DFT results

Cd₂PbSeTe₂ (Imm2)
functional: DFT (PBEsol)
hole mass (harmonic mean over directions): 0.634 m_e

BaCuO₃Sr (Imm2)
functional: PBE+rVV10L
density of states within about 0.2 eV of the Fermi level: 0.116 states/eV per atom

Ba₂Ga₂HgO₆ (R-3m)
functional: HSE06@PBE
calculated smallest direct gap: 2.146 eV

MgO (F-43m)
functional: GW (G0W0@LDA)
calculated band gap: 6.13 eV
measured: MgO (rock salt, Fm-3m): band gap = 7.83 eV

AuCl₆GaK₂ (Fm-3m)
functional: HSE03
calculated band gap: 0.19 eV

Cd₂Mg₃S₃Se₂ (R3m)
functional: DFT-LDA
mean electron mass: 0.16 m_e

BaO₆PbZr₂ (Cmmm)
functional: DFT-LDA
lowest optical phonon at the zone centre (negative if imaginary): -106.2 cm⁻¹

HgMgTe₃Zn (C222)
functional: DFT (PBEsol)
volume: 31.8 Å³/atom

A15 PdV₃
functional: DFT-LDA
volume: 13.1 Å³/atom
measured: volume = 13.96 Å³/atom (diffraction)

Ga₂In₂SSe₃ (P3m1), +4.5% isotropic strain within the (0001) plane
functional: PBE+D3(BJ)
lattice constant a: 4.027 Å
lattice constant c: 15.79 Å
density: 4.779 g/cm³
mean distance to the nearest neighbour: 2.581 Å
shortest distance from S to its first shell of neighbours: 2.567 Å
longest distance from S to its first shell of neighbours: 2.567 Å

Ba3Mg2Bi3 (P-4m2)
functional: DFT (PBEsol)
calculated band gap: 0.00 eV

AlGaN2 (P3m1)
functional: PET-OMAD-S (machine-learned potential)
energy of formation: -1.05 eV/atom

ordered Zr₀.₇₅Ti₀.₂₅O₂ (P4/mmm)
functional: DFT (PBE)
hole mass (harmonic mean over directions): 0.642 m_e

N₈Si₆Sr (Imm2)
functional: WC
calculated smallest direct gap: 3.565 eV

CuZn (R-3m), +1.5% biaxial strain in the (0001) plane
functional: MACE-MPA-0 (machine-learned potential)
energy relative to the unstrained cell: 3.297 meV/atom
mean in-plane stress, positive in tension: 2.597 GPa

ZnGeN2 (Ima2)
functional: DFT-LDA
remark: doubtful
density of states within about 0.2 eV of the Fermi level: 0.038 states/eV per atom